Simulation summary

With rev-vdW-DF2, we obtain for WMo₂ in Fmmm a volume of 15.8 Å³/atom. With PBE+D3(BJ), we obtain for SbAsS₃ in Pmn2₁ a volume of 22.3 Å³/atom. With SevenNet-l3i5 (machine-learned potential), we obtain for Pb₂ZrTiO₆ in Pmm2 a volume of 14.5 Å³/atom. With rev-vdW-DF2, we obtain for Nb2CS2 in R-3m a volume of 15.8 Å³/atom. Measurements on it find a volume of 15.76 Å³/atom (diffraction). With r²SCAN, we obtain for Al₃GaP₄ in P-43m a volume of 20.5 Å³/atom. With GGA-PBE, we obtain for NiRu₂Al₃ in P-3m1 a volume of 13.0 Å³/atom. Calculations on WMoSe₄ in C2/m with PBE+D3(BJ) yield a volume of 19.8 Å³/atom. With GGA-PBE, we obtain for La₄Mg₃Zn in Im-3m a volume of 30.0 Å³/atom. With GGA-PBE, we obtain for BiAs in C2/m a volume of 29.4 Å³/atom. Calculations on MgCdZn₂S₄ in Cm with GGA-PBEsol yield a volume of 21.3 Å³/atom. With PBE+D3(BJ), we obtain for ZrSnS₂Se₂ in Cm a volume of 23.8 Å³/atom. With GGA-PBEsol, we obtain for Nb5VAs2 in P-4m2 a volume of 15.9 Å³/atom.